Calculated properties

crystal & space group & system & measured & theory & remark & result \\
\hline
Ge2SnTe4 & C2/m & - & - & PET-MAD-S 1.6 (machine-learned potential) & - & volume 31 Å³ per atom \\
BTe3O3F15 & P63/m & under biaxial strain of +1.5% in the (0001) plane & - & HSE06+D3 & - & electron effective mass 1.14 m₀ \\
Ta2Co2AlSb & I-42d & - & - & SevenNet-0 (machine-learned potential) & - & volume 17 Å³ per atom \\
GaTaO4 & C2/m & - & GaTaO4 (P2/c): band gap 4.61 eV (powder, diffuse reflectance) & HSE & - & computed electronic band gap 5.7 eV \\
Pb2ZrSnO6 & Pmm2 & - & - & r2SCAN+rVV10 & - & electron effective mass 0.35 m₀ \\
α-PbO2 & Pbcn & at 2 GPa & PbO2 (Pbcn) at ambient pressure: volume 13.49 Å³/atom (diffraction) & PET-OMat-S (machine-learned potential) & - & volume 14 Å³ per atom \\
Pb2Zn3Se5 & R3m & at 3 GPa & - & DFT-LDA & - & electron effective mass 0.70 m₀ \\
UAuP2 & I4/mmm & - & - & r²SCAN & doubtful & magnetic moment per atom 0.4 μB/atom \\
Co2Pt & P-3m1 & under biaxial strain of +1% in the (0001) plane & - & r2SCAN-L & - & N(E) within ~0.2 eV of EF 0.870 states/eV per atom; average vF 3.861 10⁵ m/s; near-EF spin polarization -62.25 %; highest spin magnetic moment among all atomic sites 1.866 Bohr magnetons; strain energy Es 2.709 meV/atom; average in-plane stress (tensile positive) 4.027 GPa \\
IF5 (iodine pentafluoride) & Cmc21 & 3 GPa & - & GW (G0W0 from r2SCAN) & - & computed minimum direct band gap 8.214 eV \\
chalcopyrite zinc silicon arsenide & - & - & band gap 1.74 eV (chalcopyrite, 298 K, pseudodirect) & evGW0@r2SCAN & - & computed electronic band gap 1.8 eV \\
ordered Sn1.5Ge2.5Pb3 & Cm & - & - & r²SCAN & - & volumetric mass density 7.011 g/cm³; average nearest-neighbor distance 2.683 Å; unit-cell parameter a 15.04 Å; unit cell dimension b 4.509 Å; lattice parameter c 13.79 Å; conventional-cell β 96.39 degrees \\
InAl3As3Bi & Amm2 & - & - & r²SCAN & - & volume 26 Å³ per atom \\
Fe7Ni & Fm-3m & - & - & GGA-PBEsol & not the ground state; doubtful & N(E) within ~0.2 eV of EF 1.456 states/eV per atom; near-EF spin polarization 22.91 %; polycrystalline shear modulus in the Voigt-Reuss-Hill approximation 136.5 GPa; Young's modulus (Voigt–Reuss–Hill average) 340.8 GPa; elastic modulus C11 329.3 GPa; elastic modulus C12 174.4 GPa \\
Ni2AgCuIn2 & P3m1 & - & - & vdW-DF & - & N(E) within ~0.2 eV of EF 0.460 states/eV per atom \\
RbVCl6 & C2/m & - & - & rSCAN & doubtful & hole conductivity effective mass (directional harmonic mean) 3.200 m₀ \\
beta-aluminum titanate & - & under biaxial strain of -2.4% in the (001) plane & - & SevenNet-0 (machine-learned potential) & - & volume 10 Å³ per atom \\
ordered CuGa0.5Al0.5S2 & I-4 & under uniaxial strain of +3% in the [110] direction & - & HSE & - & volume 19 Å³ per atom \\
Mg2Ni3As & R-3m & - & - & GGA-PBEsol & - & heat of formation -0.4 eV/atom \\
BaSrYVO6 & I-4 & - & - & DD-PBE0 & - & computed electronic band gap 3.0 eV \\
scheelite lutetium orthovanadate & - & - & LuVO4 (I41/amd): band gap 3.76 eV (optical absorption) & GGA-PBEsol & - & computed minimum direct band gap 2.501 eV \\
C14H12Cl6Si2 & P-1 & +1.5% (001) biaxial strain, out-of-plane dimension fixed & - & r2SCAN+D3(BJ) & doubtful & electron effective mass 2.84 m₀ \\
SrPd2Sn2 & P4/nmm & - & - & optB86b-vdW & - & N(E) within ~0.2 eV of EF 0.497 states/eV per atom \\
MnCo2Ni9 & P4/mmm & 4 GPa & - & GGA-PBEsol & - & magnetic moment per atom 1.0 μB/atom \\
In5Sn2 & C2/m & +0.5% uniaxial strain along [100] & - & MACE-MPA-0 (machine-learned potential) & doubtful: it relaxed to a cell whose proportions differ from the given one's by over 8% & strain energy Es 0.021 meV/atom; uniaxial stress (tension positive) 0.045 GPa \\
MgLa3N & Pmmm & - & - & GGA-PBEsol & - & N(E) within ~0.2 eV of EF 1.104 states/eV per atom; polycrystalline shear modulus in the Voigt-Reuss-Hill approximation 21.67 GPa; Young's modulus (Voigt–Reuss–Hill average) 55.71 GPa; Hill-averaged Poisson ratio 0.285; polycrystalline longitudinal elastic wave velocity vl 3.577 km/s; transverse elastic wave velocity in the polycrystal 1.961 km/s \\
LiZnBN2 & I-4m2 & - & - & GGA-PBEsol & - & bulk modulus B 99 GPa \\
C40 tantalum digermanide & - & - & volume 15.79 Å³/atom (diffraction) & HSE & - & volume 16 Å³ per atom \\
Bi6O8Se & R-3 & with the lattice vectors of Bi6O8S & - & r²SCAN & doubtful & hole conductivity effective mass (directional harmonic mean) 1.697 m₀ \\
MgSnH6 & R-3 & - & - & HSE & - & bulk modulus B 18 GPa \\
Au4In3Sn3 & P2/c & - & - & HSE & - & volume 24 Å³ per atom \\
C2N4O4Se3 & C2/c & with the lattice vectors of C2N4O4S3 & - & HSE06+D3(BJ) & - & computed electronic band gap 1.7 eV \\